- tetragonal lanthanum dicarbide (I4/mmm, tetragonal): PBEsol+SOC density of states within about 0.2 eV of the Fermi level 0.327 states/eV per atom
- BaGeAs2O8 (C2/m, monoclinic), (001) biaxial strain, ε = -1%: SevenNet-l3i5+D3(BJ) (machine-learned potential) energy relative to the unstrained cell 1.492 meV/atom, mean in-plane stress, positive in tension -1.708 GPa
- Ba2ZnO3 (Immm, orthorhombic), fixed Sr2ZnO3 cell: HSE12s calculated band gap 1.88 eV
- RbMg4P2As (P4/mmm, tetragonal): GGA-PBEsol mean electron mass 0.36 m_e
- LiSbSe2 (R-3m, rhombohedral): r²SCAN energy of formation -0.71 eV/atom
- Rh5Sn (Cmmm, orthorhombic): r²SCAN density of states within about 0.2 eV of the Fermi level 1.159 states/eV per atom
- Cu2GaAlS4 (I-4, tetragonal): LDA energy of formation -0.82 eV/atom
- Ag3Ga2 (P-3m1, trigonal): PET-OMat-S (machine-learned potential) energy of formation 0.03 eV/atom
- Sc2TaNbSe8 (C2): PET-OMAD-S (machine-learned potential) (remark: without LO-TO splitting) top optical phonon 268 cm-1
- Ag2Al (C2/m, monoclinic): r2SCAN+SOC calculated band gap 0.00 eV
- AgIr2CuAl4 (P4mm, tetragonal): PBEsol+SOC density of states within about 0.2 eV of the Fermi level 0.271 states/eV per atom
- silicon (Ia-3, cubic): spline MEAM (force field) volume 17.2 Å³/atom; vs measured: volume 18.26 Å³/atom (diffraction)